DFT results

DFT-r2SCAN predicts that Hf2Ir (space group P4/mmm) has an E$_{form}$ of -0.66 eV per atom.
PET-OMAD-S (machine-learned potential) predicts that tetragonal silicon disulfide has an incompressibility of 24 GPa.
DFT-PBEsol gives magnesium zinc oxide (Mg$_3$Zn$_2$O$_5$) (space group C2/m) (-1.5% equibiaxial strain in (010)) a computed bandgap of 2.71 eV.
DFT-r2SCAN predicts that cesium zinc phosphide (Cs$_4$ZnP$_2$) (space group R$\bar{3}$m) (+0.8% equibiaxial strain in (0001)) has an atomic volume of 43.7 A^3/atom.
DFT (LDA) gives 2H-WSe2 (space group P63/mmc) (+3% shear strain between [11-20] and [0001]) a computed minimum vertical band gap of 1.576 eV. As measured, WSe2 (P63/mmc) has a smallest direct gap of 1.69 eV (as the energy of the A exciton, extrapolated to 0 K, by reflectance contrast spectroscopy, on a flake 20 nm thick).
DFT-HSE06 gives the Zr-Ti-Ag compound ZrTiAg (space group I4mm) (uniaxially strained by -2% along [100]) a lowest Γ-point phonon frequency excluding acoustic modes (imaginary reported as negative) of 121.9 cm-1.
HSEsol gives the Y-Cu-Al compound YCuAl$_5$ (space group P4/mmm) an atomic volume of 17.5 A^3/atom.
EAM (force field) gives the Co-Ni-Cu compound CoNi$_3$Cu$_2$ (space group P3m1) an incompressibility of 151 GPa.